We ran revPBE+D3(BJ) on CuPt-type InGaAs$_{2}$ and found that its volume per atom is 26 A^3/atom.
We ran DFT-PBE on rutile germanium(IV) oxide (space group P4$_{2}$/mnm, no. 136) and found that its volume per atom is 10 A^3/atom. In the lab, it shows a volume of 9.22 Å³/atom (diffraction).
When Ca$_{2}$CuFeO$_{4}$ (space group P4/mmm, no. 123) (+3.6% (001) biaxial strain) is calculated with SevenNet-l3i5 (machine-learned potential), the volume per atom is 13 A^3/atom.
We ran AM05 on YF$_{3}$ (yttrium(III) fluoride) (space group P$\bar{3}$m1, no. 164) (at p = 12 GPa) and found that its volume per atom is 13 A^3/atom. As measured, YF3 (Pnma) at ambient pressure has a volume of 11.96 Å³/atom (diffraction).
When clausthalite (lead monoselenide) (-0.5% (111) biaxial strain) is calculated with MACE-MPA-0 (machine-learned potential), the volume per atom is 30 A^3/atom. In experiments on unstrained PbSe (Fm-3m), the volume is 28.71 Å³/atom (diffraction).
When TiSi$_{2}$C$_{3}$ (space group P6$_{3}$mc, no. 186) is calculated with DFT-PBEsol, the volume per atom is 11 A^3/atom.
When VTaCSi (space group R3m) is calculated with AM05, the volume per atom is 13 A^3/atom.
When W$_{2}$Ta$_{2}$Si$_{3}$Ge (space group Pmm2, no. 25) is calculated with MS2, the volume per atom is 15 A^3/atom.